Computed values

We ran AM05 on CaIn2BaCl6 (R3, no. 146) and found that its atomic volume is 33.8 Å^3/atom.
We ran PBEsol on YIn5AlN7 (R3m, no. 160) (-1% equibiaxial strain in (0001)) and found that its energy difference ΔE with respect to the unstrained lattice is 3.301 meV atom⁻¹ and its average of the two in-plane principal stresses (tension taken as positive) is -4.183 GPa.
When boron nitride (Fmm2, no. 42) (under +3% shear between [100] and [010]) is calculated with GFN1-xTB (tight binding), the conduction-band effective mass is 0.94 mₑ.
When C32H16O6 (P2_1/c, no. 14) (3 GPa) is calculated with HSE06+D3(BJ) (remark: doubtful: the cell isn't fully relaxed), the computed min. direct gap is 1.476 eV.
When TiSi (P213) is calculated with LDA, the atomic volume is 14.6 Å^3/atom.
We ran HSE06 on YCuO3 (R-3c, no. 167) (+0.8% equibiaxial strain in (0001)) and found that its computed energy gap is 0.00 eV.
We ran GW (G0W0@HSE06) on rocksaline MgMoN2 and found that its computed energy gap is 1.40 eV.
When VW2Si6 (Immm, no. 71) ([100] axis strained uniaxially by -0.8%) is calculated with PBEsol, the density of states within about 0.2 eV of the Fermi energy is 0.306 states/eV per atom, the energy difference ΔE with respect to the unstrained lattice is 0.705 meV atom⁻¹ and the uniaxial stress (tension positive) is -2.128 GPa.
We ran MS-PBEl on VNi2Al (P4/mmm) (+1% biaxial strain in the (001) plane) and found that its density of states within about 0.2 eV of the Fermi energy is 0.908 states/eV per atom, its mean carrier speed at the Fermi energy is 3.242 10⁵ m/s, its energy difference ΔE with respect to the unstrained lattice is 1.074 meV atom⁻¹ and its average of the two in-plane principal stresses (tension taken as positive) is 0.923 GPa.
We ran PBEsol on TlPbI3 (Cmcm) (+2.4% biaxial strain in the (001) plane) and found that its conduction-band effective mass is 0.35 mₑ.
We ran OFR2 on BaAgPO4 (P-42c, no. 112) and found that its atomic volume is 19.2 Å^3/atom.
We ran HSE06 on Mg2Sc2Au (I4/mmm, no. 139) and found that its density of states within about 0.2 eV of the Fermi energy is 0.467 states/eV per atom.
When Pb4SbAsBr2 (I-4m2, no. 119) (+1.5% equibiaxial strain in (001)) is calculated with HSE06 (remark: doubtful: the gap is so narrow that the bands may be crossed or inverted), the computed min. direct gap is 0.259 eV.
In the lab, UCuAs2 (P4/nmm) shows a saturation moment per atom of 0.3175 μB (single crystal, magnetisation). We ran r2SCAN on UCuAs2 (P4/nmm) and found that its net spin moment is 0.61 μ_B/atom.
We ran MS-PBEl on Ni3B2 (Immm, no. 71) (under uniaxial strain of +2% in the [001] direction, other dimensions fixed) and found that its density of states within about 0.2 eV of the Fermi energy is 0.356 states/eV per atom.
When TaCoNiGa (F-43m, no. 216) is calculated with LDA, the density of states within about 0.2 eV of the Fermi energy is 0.954 states/eV per atom and the mean carrier speed at the Fermi energy is 2.185 10⁵ m/s.
When In3VO7 (R3m, no. 160) is calculated with PBEsol+DMFT, the long-time d-shell moment in the paramagnet (maximum over sites) is 0.000 μ_B and the largest instantaneous d-shell moment m_inst is 1.473 μ_B.
When Co7Ni3 (C2/m, no. 12) is calculated with HSE06, the computed energy gap is 0.00 eV.
When C28H30O2S2 (P-1) (at 1.5 GPa) is calculated with HSE06+D3(BJ), the lowest zone-center optical phonon frequency (negative if imaginary) is 45.16 cm-1.
We ran PBEsol on EuMg5 (F-43m) and found that its net spin moment is 1.20 μ_B/atom.
When C4Br2F6Te (C2/c, no. 15) (3 GPa) is calculated with rVV10, the atomic volume is 15.5 Å^3/atom.
We ran r2SCAN on MgTaCu4 (F-43m, no. 216) (-0.75% equibiaxial strain in (001)) and found that its density of states within about 0.2 eV of the Fermi energy is 0.622 states/eV per atom, its energy difference ΔE with respect to the unstrained lattice is 1.176 meV atom⁻¹ and its average of the two in-plane principal stresses (tension taken as positive) is -1.694 GPa.
When La2Rh3Al (R-3m, no. 166) is calculated with PBEsol, the lattice constant a is 5.722 Å, the c-axis lattice parameter is 11.78 Å, the crystallographic density Dx is 9.150 g/cm^3 and the average nearest-neighbor distance is 2.670 Å.
When TiCu2Al (P63/mmc) (+0.75% biaxial strain in the (0001) plane) is calculated with r2SCAN, the density of states within about 0.2 eV of the Fermi energy is 0.397 states/eV per atom, the energy difference ΔE with respect to the unstrained lattice is 1.299 meV atom⁻¹ and the average of the two in-plane principal stresses (tension taken as positive) is 2.376 GPa.